Calculated properties

crystal	symmetry	system	theory	result	expt.
TiSiO4	F-43m, cubic	keeping the ZrSiO4 lattice	GGA-PBEsol	Poisson's ratio (Hill average) 0.286; longitudinal speed of sound in a polycrystal 8.146 km/s; transverse speed of sound in a polycrystal 4.456 km/s; elastic Debye temperature 517.5 K	-
zincblende CdS	F-43m, cubic	-	GGA-PBEsol	Poisson's ratio (Hill average) 0.369; longitudinal speed of sound in a polycrystal 4.185 km/s; transverse speed of sound in a polycrystal 1.905 km/s; elastic Debye temperature 219.2 K	CdS (P63mc): Poisson's ratio 0.364 (isotropic average of measured elastic constants), transverse speed of sound 1.8 km/s (300 K), Debye temperature 215 K (from elastic constants, low-temperature limit, T = 0); CdS (hexagonal, point group 6mm, P63mc): longitudinal speed of sound 4500 m/s (single crystal, extensional mode)
Ge	-	-	GGA-PBEsol	Poisson's ratio (Hill average) 0.212; Vickers hardness (empirical estimate) 7.258 GPa; longitudinal speed of sound in a polycrystal 4.991 km/s; transverse speed of sound in a polycrystal 3.016 km/s; elastic Debye temperature 349.9 K	Poisson's ratio 0.278 (diamond cubic, 125 to 375 K), Knoop hardness 780 kgf/mm² (diamond, 300 K), longitudinal speed of sound 5.41 km/s, transverse speed of sound 3.18 km/s (298 K, quasi-isotropic), Debye temperature 370 K (diamond, 0 K)
HgCsF3	Pm-3m, cubic	keeping the CsPbF3 lattice	GGA-PBEsol	Poisson's ratio (Hill average) 0.290; longitudinal speed of sound in a polycrystal 2.634 km/s; transverse speed of sound in a polycrystal 1.432 km/s; elastic Debye temperature 168.9 K	-
pyrite-type PtP2	Pa-3	-	r²SCAN	Poisson's ratio (Hill average) 0.222; longitudinal speed of sound in a polycrystal 6.364 km/s; transverse speed of sound in a polycrystal 3.805 km/s; elastic Debye temperature 501.6 K	-
Al4ZnCdO8	F-43m, cubic	-	GGA-PBEsol	Poisson's ratio (Hill average) 0.315; longitudinal speed of sound in a polycrystal 7.882 km/s; transverse speed of sound in a polycrystal 4.095 km/s; elastic Debye temperature 632.3 K	-
ordered MgSe0.75S0.25	Pm-3m, cubic	-	GGA-PBE	Poisson's ratio (Hill average) 0.221; longitudinal speed of sound in a polycrystal 5.693 km/s; transverse speed of sound in a polycrystal 3.406 km/s; elastic Debye temperature 412.7 K	-
B1 InN	-	-	SCAN	Poisson's ratio (Hill average) 0.261; longitudinal speed of sound in a polycrystal 6.368 km/s; transverse speed of sound in a polycrystal 3.623 km/s; elastic Debye temperature 516.4 K	InN (P63mc): Debye temperature 660 K (calorimetric, fit over narrow temperature range, heat capacity Debye fit)
rock-salt BaS	Fm-3m	-	GGA-PBE	Poisson's ratio (Hill average) 0.256; longitudinal speed of sound in a polycrystal 4.192 km/s; transverse speed of sound in a polycrystal 2.401 km/s; elastic Debye temperature 247.1 K	-
In3Lu	Pm-3m, cubic	-	GGA-PBE	Poisson's ratio (Hill average) 0.312; longitudinal speed of sound in a polycrystal 3.135 km/s; transverse speed of sound in a polycrystal 1.639 km/s; elastic Debye temperature 187.8 K	Debye temperature 151 K (AuCu3 type, single crystal, Bloch-Grüneisen fit to resistivity)
rocksalt PbSe	-	-	GGA-PBEsol	Poisson's ratio (Hill average) 0.264; longitudinal speed of sound in a polycrystal 3.349 km/s; transverse speed of sound in a polycrystal 1.897 km/s; elastic Debye temperature 205.8 K	Poisson's ratio 0.29 (rock salt, ultrasonic sound velocity), longitudinal speed of sound 3200 m/s (300 K, ultrasonic pulse-echo), transverse speed of sound 1760 m/s (NaCl type), Debye temperature 138 K (200 K, calorimetric)
B1 AgBr	-	-	PBEsol+D3(BJ)	Poisson's ratio (Hill average) 0.411; longitudinal speed of sound in a polycrystal 3.271 km/s; transverse speed of sound in a polycrystal 1.269 km/s; elastic Debye temperature 153.1 K	Poisson's ratio 0.399 (rock salt, single crystal, 300 K, Hill average of measured single-crystal constants, ultrasonic pulse), longitudinal speed of sound 2.9 km/s, Debye temperature 137 K (NaCl type, from elastic constants)